Simulation summary

Task: estimate the GFN1-xTB (tight binding) result for Ni₄PtIrCo₂Si₈ (#6) (remark: doubtful: it relaxed to a cell whose proportions differ from the given one's by over 8%).
Answer: bulk modulus 126 GPa

Q: What does DFT (PBEsol) give for NbTaN₂ (#7)?
A: The bulk modulus is 351 GPa.

Task: estimate the DFT (PBEsol) result for SnGeO₄ (#65).
Answer: bulk modulus 211 GPa

Q: What does MACE-MPA-0 (machine-learned potential) give for Cd3In (R-3m) (remark: doubtful: it relaxed to a cell whose proportions differ from the given one's by over 8%)?
A: The bulk modulus is 36 GPa.

Task: estimate the PET-MAD-S 1.6 (machine-learned potential) result for Al₄CuRu (#166).
Answer: bulk modulus 113 GPa

Task: estimate the DFT (PBE) result for Li3PSe4 (I-42m).
Answer: bulk modulus 28 GPa

Q: What does rigid-ion Morse (force field) give for BaSrZrTiO6 (Pmm2) (remark: doubtful)?
A: The bulk modulus is 172 GPa.

Task: estimate the PET-OMAD-S+D3(BJ) (machine-learned potential) result for AlGaZn₃N₄ (#9).
Answer: bulk modulus 101 GPa

Q: What does DFT (PBEsol) give for Cd₂SSe (#115)?
A: The bulk modulus is 57 GPa.

Task: estimate the SevenNet-l3i5 (machine-learned potential) result for Ti₃CN₂ (#12).
Answer: bulk modulus 258 GPa

Task: estimate the EAM (force field) result for Fe2CoNi (Pmmm).
Answer: bulk modulus 141 GPa

Task: estimate the DFT (PBEsol) result for Ge₇Si₅ (#8).
Answer: bulk modulus 80 GPa

Q: What does MACE-MPA-0 (machine-learned potential) give for ZnMgGe₂O₆ (#146)?
A: The bulk modulus is 159 GPa.

Q: What does DFT (PBE) give for Cs2CoNiCl6 (P-3m1)?
A: The bulk modulus is 15 GPa.

Q: What does DFT (PBEsol) give for TiZrHfN₃ (#156)?
A: The bulk modulus is 276 GPa.

Task: estimate the PET-OMat-S (machine-learned potential) result for Fe₃MnLa₄Si₄ (#121).
Answer: bulk modulus 65 GPa

In the lab, BiSbSe2Te (alloy, R-3m) shows a bulk modulus of 46.5 GPa (high-pressure X-ray diffraction).
Task: estimate the SevenNet-l3i5+D3(BJ) (machine-learned potential) result for BiSbSe2Te (R-3m).
Answer: bulk modulus 32 GPa

Q: What does PET-OMat-S (machine-learned potential) give for FePtNi2 (Pmmm)?
A: The bulk modulus is 188 GPa.

Q: What does GFN1-xTB (tight binding) give for zinc-blende SiGe (F-43m)?
A: The bulk modulus is 76 GPa.

Task: estimate the MACE-MPA-0 (machine-learned potential) result for AlVScAs (#31).
Answer: bulk modulus 104 GPa

Q: What does MACE-MPA-0 (machine-learned potential) give for NiPdCo (#107)?
A: The bulk modulus is 186 GPa.

Q: What does SevenNet-0+D3(BJ) (machine-learned potential) give for Mg2CdZnS4 (P3m1)?
A: The bulk modulus is 62 GPa.

Task: estimate the optB88-vdW result for SnCdSb₂ (#156).
Answer: bulk modulus 34 GPa

Task: estimate the GFN1-xTB (tight binding) result for SnGeSi₁₈ (#8).
Answer: bulk modulus 81 GPa

Experiment gives AlF3 (R-3c) a bulk modulus of 53.06 GPa (powder, 295 K, diamond-anvil X-ray diffraction).
Q: What does WC give for AlF3 (R-3m)?
A: The bulk modulus is 126 GPa.

Q: What does MACE-MPA-0 (machine-learned potential) give for Ru₂CaBaO₆ (#225)?
A: The bulk modulus is 168 GPa.

Measurements on YAsO4 (I41/amd) find a bulk modulus of 142 GPa (zircon, powder, 300 K, high-pressure XRD).
Task: estimate the DFT (PBE) result for zircon-type yttrium arsenate (#141).
Answer: bulk modulus 123 GPa

In experiments on ScN (Fm-3m), the bulk modulus is 221 GPa (powder, synchrotron XRD in a diamond anvil cell to 53.9 GPa).
Q: What does DFT (PBE) give for cubic scandium mononitride?
A: The bulk modulus is 199 GPa.

Q: What does MACE-MPA-0 (machine-learned potential) give for GaIn₄Te₅ (#12)?
A: The bulk modulus is 37 GPa.

Task: estimate the PET-OMat-S (machine-learned potential) result for Ag₃AlCo₈Ta₄ (#139).
Answer: bulk modulus 194 GPa

Q: What does PET-OMat-S+D3(BJ) (machine-learned potential) give for ZrHfCs₄IBr₁₁ (#8)?
A: The bulk modulus is 11 GPa.

Q: What does MACE-MPA-0 (machine-learned potential) give for Al₂Ga₄P₃Sb₂As (#8)?
A: The bulk modulus is 70 GPa.